Computed values

Formula, Symmetry, Case, Method, Remark, Volume [Å³ per atom], lab value
CsMgP, #129, -, HSE, -, 29.5, -
MgAuSb, #216, -2% biaxial strain in the (001) plane, HSEsol, -, 21.7, -
Au2CuPbTe4, I-42m, -, PET-OMat-S (machine-learned potential), -, 32.0, -
Hf3AlN, Cmcm, -, HISS, -, 16.6, -
Ti3Cu4, #139, -2.4% biaxial strain in the (001) plane, GGA-PBEsol, -, 13.1, unstrained Ti3Cu4 (I4/mmm): volume = 13.86 Å³/atom (diffraction)
FeCu8, #139, -, EAM (force field), -, 11.9, -
FeSi, P21/c, +1.6% uniaxial strain along [100], CHGNet 0.3.0 (machine-learned potential), -, 11.0, -
B2 cesium bromide, -, -, DFT-LDA, -, 35.4, -
TiSn2Pt2Te10, #156, -, rev-vdW-DF2, -, 28.0, -
Ag4Hg2SiGeSe4Te4, #5, -, GGA-PBEsol, -, 28.2, -
Ga2Al2NP3, #8, +1% biaxial strain in the (100) plane, GGA-PBEsol, -, 17.7, -
CoPt2Ni8, #12, +1% biaxial strain in the (010) plane, PET-OMat-S (machine-learned potential), -, 11.9, -
Zr2RhCo, #166, -, GGA-PBEsol, -, 16.5, -
palmierite-type barium orthovanadate, -, -2% biaxial strain in the (0001) plane, GGA-PBEsol, -, 15.1, unstrained Ba3V2O8 (R-3m): volume = 15.88 Å³/atom (diffraction)
SrMgHg2In2, P-3m1, -, HSE, -, 26.7, -
CrNbN2, #8, -, MACE-MPA-0 (machine-learned potential), -, 9.8, -
RbSeO4F, #2, -, GGA-PBEsol, -, 17.4, -
C14H8N2, #4, at 3 GPa, rVV10, doubtful: this method may have relaxed the cell to another structure than the given one, 8.9, "C14H8N2 (P21) at ambient pressure: volume = 10.79 Å³/atom (173 K, diffraction)"
Zr2CrMnCo2, Cmcm, -1.5% biaxial strain in the (100) plane, r²SCAN, doubtful: it relaxed to a cell whose proportions differ from the given one's by over 8%, 14.8, -
LaOsAl4, #51, -1.2% biaxial strain in the (010) plane, GGA-PBEsol, -, 18.8, -
Sn2C5Si, #25, -, GGA-PBEsol, -, 12.5, -
HfTiV2N4, #25, -0.8% uniaxial strain along [001], GGA-PBEsol, -, 9.5, -
NaBCl4, Cmcm, -, PET-MAD-S 1.6 (machine-learned potential), -, 23.9, -
TiZr2Rh4Zn, R-3m, -, GGA-PBEsol, -, 15.6, -